First-principles data

1T-PtSe<sub>2</sub> by rVV10 => volume 22 Å³ per atom [experiment: volume = 20.18 Å³/atom (diffraction)]
ordered HgTe<sub>0.5</sub>S<sub>0.5</sub> (R-3m), on the lattice of Pb2TeS by DFT-PBE (remark: doubtful) => ⟨v<sub>F</sub>⟩ 5.175 10⁵ m/s
rutile SnO<sub>2</sub> by DFT-PBE (remark: doubtful) => static dielectric constant 13 [experiment: static permittivity = 14 (cassiterite, natural mineral grains)]
alpha-Si<sub>3</sub>N<sub>4</sub>, -2.4% uniaxial strain along [11-20] by PET-OMat-S (machine-learned potential) => volume 11 Å³ per atom [experiment: unstrained Si3N4 (P31c): volume = 10.49 Å³/atom (diffraction)]
Ge<sub>2</sub>V<sub>2</sub>Te<sub>5</sub> (P-3m1) by DFT-PBE => N(E) within ~0.2 eV of E<sub>F</sub> 0.842 states/eV per atom, spin polarization near E<sub>F</sub> 94.65 %, highest spin magnetic moment among all atomic sites 2.112 μ_B
ZnFe<sub>2</sub>S<sub>4</sub> (zinc iron sulfide) (Fd-3m) by revPBE => net spin moment 0.3 μB per atom
Y-Co-Ga compound YCoGa<sub>5</sub> (P4/mmm), +4.5% biaxial strain in the (001) plane by DFT (r2SCAN) => N(E) within ~0.2 eV of E<sub>F</sub> 0.316 states/eV per atom
Li<sub>2</sub>NbSbO<sub>6</sub> (R3), R3 order with 100% unlike pairs by SevenNet-0 (machine-learned potential) => volume 11 Å³ per atom